PBE0@PBE gives Sb₂S₂BrI (Pmn2₁, #31) a calculated minimum vertical band gap of 3.149 eV.
DFT (r2SCAN) predicts that the Cd₅S₃Se₂ (100) surface (I4̄m2, #119) (6.3 Å slab) has a nearest-neighbor distance averaged over all atoms of 2.531 angstrom, a slab thickness d between the centres of the outermost atoms of 4.692 angstrom and a shortest interatomic distance of 2.475 angstrom.
DFT (PBEsol) predicts that a sheet of Al6TeSe3S2 (remark: doubtful) has an EA of 4.0 eV.
DFT (PBEsol) gives La2AlGaO6 (R-3) (remark: doubtful: it includes the strain energy of another functional's geometry) a ΔE_f of -3.2 eV atom⁻¹.
DFT (r2SCAN) gives the (001) surface of rock-salt SrS (Fm-3m) (12.0 Å film) a calculated energy band gap of 2.9 eV. Experiment gives bulk SrS (Fm-3m) a band gap of 4.32 eV (an indirect gap, at an unstated temperature).
DFT (LDA) gives Ti3Co3SiGe2 (P-6) a density of electronic states g(E) within roughly 0.4 eV on either side of the Fermi level of 0.794 states/eV per atom and a maximum spin magnetic moment on a single atom of 0.000 μ_B.
DFT (PBEsol) gives a neutral Ba vacancy in BaScO2I (Cmcm) (30-atom cell, from the pure elements) a formation enthalpy of 8.4 eV.
DFT (PBE) predicts that P replacing O (PO) in CoPdO₂ delafossite (1 out of 14) has a substitution energy E_sub of 2.8 eV.